Within r2SCAN+U, Ag₃Mn₂O₅ (P-1) is found to have a largest local moment of 3.32 μB, a magnetization of 0.70 T and an energy change from FM to the most stable non-FM ordering of 4 meV per magnetic atom.
CoFeF₆ (P4/mmm) was studied in r2SCAN+U, where its magnetization M equals 0.00 μ_B/atom.
Within r2SCAN+rVV10, Ga₂Ti₇O₆ (C2/m) is found to have a formation energy from the elements of -2.40 eV/atom.
Within r2SCAN, RbGdTe₄ (P4/nbm) is found to have a D_calc of 5.73 g/cm^3, an energy above the lowest-energy combination of other phases of -11 meV per atom and a cohesive energy of 3.41 eV/atom.
AlVO₄ (P-1) was studied in r2SCAN, where its D_calc equals 3.33 g/cm^3, its energy above the lowest-energy combination of other phases equals -36 meV per atom and its cohesive energy equals 6.13 eV/atom.
Pa₂USn (P4/mmm) was studied in r2SCAN, where its D_calc equals 14.01 g/cm^3, its energy above the lowest-energy combination of other phases equals 32 meV per atom, its cohesive energy equals 5.53 eV/atom and its D(E_F) equals 1.50 per eV per atom.
KLi₂P (Pmmn) was studied in r2SCAN, where its D_calc equals 1.61 g/cm^3, its energy above the lowest-energy combination of other phases equals -14 meV per atom and its cohesive energy equals 2.51 eV/atom.
CuReO₄ (C2) was studied in r2SCAN, where its D_calc equals 3.64 g/cm^3, its energy above the lowest-energy combination of other phases equals 39 meV per atom and its cohesive energy equals 5.20 eV/atom. In the lab, CuReO4 (phase not stated) shows a density of 5.7 g/cm³.
Within r2SCAN, GdBi₂O₄F (P4/mmm) is found to have a V/N of 15.7 A^3/atom.
AcPaO4 (C2/c) (no spin) was studied in r2SCAN, where its formation energy from the elements equals -3.89 eV/atom.
BeVN₂ (P6₃mc) was studied in r2SCAN, where its V/N equals 8.1 A^3/atom.
Within HSE06, BaCuGa₃N₄ (Cm) is found to have a calculated band gap of 1.28 eV.
Within r2SCAN, CeSiO₄ (I4₁/amd) is found to have a V/N of 12.7 A^3/atom. When it is measured, the volume is 12.49 Å³/atom (diffraction).
Within r2SCAN, ScVNi₂Ge₂ (P-4m2) is found to have a magnetization M of 0.00 μ_B/atom.
SnF₄ (I4₁22) was studied in PBE, where its V/N equals 27.4 A^3/atom. Experimentally, SnF4 (I4/mmm) has a volume of 13.01 Å³/atom (diffraction).
CaMnAs2 (P21/m) was studied in r2SCAN, where its largest local moment equals 3.83 μB, its magnetization equals 0.00 T and its spin polarization ratio at the Fermi energy (absolute value) equals 0.0 %.
Within r2SCAN, Ni(SH)2 (R-3) is found to have a D_calc of 2.72 g/cm^3, an energy above the lowest-energy combination of other phases of 81 meV per atom and a cohesive energy of 3.26 eV/atom.
Ba₂YbWO₆ (Fm-3m) was studied in HSE06, where its calculated smallest valence-to-conduction band separation at the same k-point equals 0.72 eV.
Within r2SCAN+rVV10, PbSe (P4/nmm) is found to have a calculated band gap of 0.45 eV. Experimentally, PbSe (phase not stated) has a band gap of 0.27 eV (300 K, direct, at L point).
Within HSE06, LiBiS₂ (I4₁/amd) is found to have a calculated smallest valence-to-conduction band separation at the same k-point of 1.20 eV, a D_calc of 5.42 g/cm^3 and an energy above the lowest-energy combination of other phases of 12 meV per atom.
Tl₂MgThS₄ (C2/c) was studied in r2SCAN+rVV10, where its magnetization M equals 0.00 μ_B/atom.
Lu₂MnS₄ (Fd-3m) was studied in PBE, where its magnetization M equals 0.00 μ_B/atom.
Within r2SCAN, HfPtGa (P6₃/mmc) (no spin) is found to have a B_0 of 168 GPa.
Within r2SCAN+rVV10, Ba2CaMg3P4 (P42/mcm) is found to have a formation energy from the elements of -1.10 eV/atom.